First-principles data

| Formula | Space group | Case | Theory | Remark | Result | measured |
|---|---|---|---|---|---|---|
| Cu$_{2}$BaP$_{2}$ | #139 | - | TM | - | density of electronic states g(E) within roughly 0.2 eV on either side of the Fermi level 0.484 states/eV per atom | - |
| ZnRhMg$_{4}$ | #123 | - | HSE06 | - | density of electronic states g(E) within roughly 0.2 eV on either side of the Fermi level 0.281 states/eV per atom | - |
| HfAuCu4 | F-43m | +2% biaxial strain in the (001) plane, other dimensions held | r2SCAN | - | density of electronic states g(E) within roughly 0.2 eV on either side of the Fermi level 0.494 states/eV per atom; strain energy per atom 12.62 meV atom⁻¹; mean in-plane stress σ$_{∥}$ (positive = tensile) 6.997 GPa | - |
| InAg$_{2}$Au | #47 | - | HSE06 | - | density of electronic states g(E) within roughly 0.2 eV on either side of the Fermi level 0.243 states/eV per atom; average electron speed at the Fermi level 14.00 10⁵ m/s | - |
| MnCo3Ga4 | P4/mmm | +3% uniaxial strain along [001], other dimensions held | PBEsol+SOC | - | density of electronic states g(E) within roughly 0.2 eV on either side of the Fermi level 0.570 states/eV per atom; maximum local spin moment 2.779 Bohr magnetons; magnitude of the largest atomic orbital magnetic moment 0.025 Bohr magnetons | - |
| Zn$_{2}$PdBaSi | #107 | +3% shear strain between [110] and [001] | LDA | - | density of electronic states g(E) within roughly 0.2 eV on either side of the Fermi level 0.462 states/eV per atom | - |
| CuIr$_{2}$Ru | #123 | - | HSEsol | - | density of electronic states g(E) within roughly 0.2 eV on either side of the Fermi level 0.589 states/eV per atom; average electron speed at the Fermi level 6.446 10⁵ m/s; G$_{VRH}$ 183.2 GPa; modulus of elasticity (Hill average) 461.1 GPa; C11 665.1 GPa; C12 128.8 GPa | - |
| NiRh$_{2}$ZnC | #123 | - | HSE06 | - | density of electronic states g(E) within roughly 0.2 eV on either side of the Fermi level 0.084 states/eV per atom; G$_{VRH}$ 103.0 GPa; modulus of elasticity (Hill average) 269.6 GPa; C11 435.8 GPa; C12 163.1 GPa; C13 137.5 GPa | - |
| Hf$_{3}$CuN$_{4}$ | #221 | - | HSE06 | - | density of electronic states g(E) within roughly 0.2 eV on either side of the Fermi level 0.250 states/eV per atom | - |
| CrB-type YSi | #63 | +1.5% biaxial strain in the (100) plane | r2SCAN | - | density of electronic states g(E) within roughly 0.2 eV on either side of the Fermi level 0.503 states/eV per atom; average electron speed at the Fermi level 4.613 10⁵ m/s; strain energy per atom 5.710 meV atom⁻¹; mean in-plane stress σ$_{∥}$ (positive = tensile) 2.683 GPa | - |
| Mn$_{2}$LuO$_{6}$ | #162 | - | BEEF-vdW | - | density of electronic states g(E) within roughly 0.2 eV on either side of the Fermi level 0.516 states/eV per atom; spin polarisation near the Fermi level 100 %; maximum local spin moment 2.502 Bohr magnetons | - |
| VMo$_{2}$N$_{3}$ | #38 | - | AM05 | - | density of electronic states g(E) within roughly 0.2 eV on either side of the Fermi level 0.491 states/eV per atom | - |
| LuZrGe | P4/nmm | on the lattice of ScZrGe | r2SCAN+D3(BJ)-ATM | - | density of electronic states g(E) within roughly 0.2 eV on either side of the Fermi level 0.575 states/eV per atom | - |
| Cu$_{3}$HfS$_{4}$ | #121 | - | r2SCAN+SOC | - | density of electronic states g(E) within roughly 0.2 eV on either side of the Fermi level 1.039 states/eV per atom | - |
| ScBaSb | #129 | - | HSE06 | - | density of electronic states g(E) within roughly 0.2 eV on either side of the Fermi level 0.607 states/eV per atom | - |
| C11b AlCr$_{2}$ | #139 | - | HSE12 | - | density of electronic states g(E) within roughly 0.2 eV on either side of the Fermi level 0.377 states/eV per atom; average electron speed at the Fermi level 5.853 10⁵ m/s | - |
| D023 InPd$_{3}$ | - | - | HSE06 | - | density of electronic states g(E) within roughly 0.2 eV on either side of the Fermi level 0.131 states/eV per atom | - |
| GePb$_{2}$C$_{2}$Sn | #156 | - | r2SCAN-L | - | density of electronic states g(E) within roughly 0.2 eV on either side of the Fermi level 0.424 states/eV per atom | - |
| Zn$_{3}$LaCd$_{2}$ | #191 | - | MS2 | - | density of electronic states g(E) within roughly 0.2 eV on either side of the Fermi level 0.407 states/eV per atom | - |
| VFeIrPt | Pmmm | - | r2SCAN-L | doubtful | density of electronic states g(E) within roughly 0.2 eV on either side of the Fermi level 0.570 states/eV per atom; average electron speed at the Fermi level 3.473 10⁵ m/s; spin polarisation near the Fermi level -64.01 %; maximum local spin moment 2.753 Bohr magnetons | - |
| MnTiBa$_{2}$Se$_{6}$ | #164 | - | r2SCAN | not the ground state | density of electronic states g(E) within roughly 0.2 eV on either side of the Fermi level 0.219 states/eV per atom; spin polarisation near the Fermi level 45.55 %; maximum local spin moment 3.294 Bohr magnetons | - |
| Cr$_{2}$NbC$_{2}$ | #166 | - | LDA | - | density of electronic states g(E) within roughly 0.2 eV on either side of the Fermi level 0.866 states/eV per atom | - |
| GaIr$_{3}$Ti$_{2}$ | #123 | - | LDA | - | density of electronic states g(E) within roughly 0.2 eV on either side of the Fermi level 1.075 states/eV per atom | - |
| FeGe$_{2}$ | #140 | -2.4% uniaxial strain along [001], other dimensions held | r2SCAN | - | density of electronic states g(E) within roughly 0.2 eV on either side of the Fermi level 0.386 states/eV per atom; spin polarisation near the Fermi level -3.95 %; maximum local spin moment 1.893 Bohr magnetons; strain energy per atom 6.957 meV atom⁻¹; uniaxial stress (tension positive) -6.954 GPa | unstrained FeGe2 (I4/mcm): ordered moment = 1.2 μB (for Fe) |
| SnGe$_{8}$C | #160 | - | r2SCAN+rVV10 | - | density of electronic states g(E) within roughly 0.2 eV on either side of the Fermi level 0.078 states/eV per atom | - |
| AlIn$_{4}$PSb$_{4}$ | #160 | - | optB86b-vdW | - | density of electronic states g(E) within roughly 0.2 eV on either side of the Fermi level 0.041 states/eV per atom | - |
| AlCuPt$_{2}$Co$_{2}$ | #99 | - | PBEsol | - | density of electronic states g(E) within roughly 0.2 eV on either side of the Fermi level 0.802 states/eV per atom; spin polarisation near the Fermi level -39.51 %; G$_{VRH}$ 89.34 GPa; modulus of elasticity (Hill average) 234.6 GPa; C11 360.3 GPa; C12 112.9 GPa | - |
| orthorhombic RuB$_{2}$ | - | +1% biaxial strain in the (100) plane | HISS | - | density of electronic states g(E) within roughly 0.2 eV on either side of the Fermi level 0.103 states/eV per atom; strain energy per atom 3.912 meV atom⁻¹; mean in-plane stress σ$_{∥}$ (positive = tensile) 7.161 GPa | - |
| WRuCoNi | Pmmm | +2% biaxial strain in the (001) plane | r2SCAN | - | density of electronic states g(E) within roughly 0.2 eV on either side of the Fermi level 0.662 states/eV per atom; average electron speed at the Fermi level 3.546 10⁵ m/s; spin polarisation near the Fermi level 24.15 %; maximum local spin moment 1.333 Bohr magnetons; strain energy per atom 12.68 meV atom⁻¹; mean in-plane stress σ$_{∥}$ (positive = tensile) 7.684 GPa | - |
| TiPd3 | I4/mmm | - | r2SCAN+SOC | - | density of electronic states g(E) within roughly 0.2 eV on either side of the Fermi level 0.469 states/eV per atom; average electron speed at the Fermi level 3.796 10⁵ m/s | - |
| PbTiZrN$_{2}$ | #63 | - | BEEF-vdW | - | density of electronic states g(E) within roughly 0.2 eV on either side of the Fermi level 0.342 states/eV per atom | - |
| AlPt$_{4}$Ba | #216 | - | optB86b-vdW | - | density of electronic states g(E) within roughly 0.2 eV on either side of the Fermi level 0.321 states/eV per atom | - |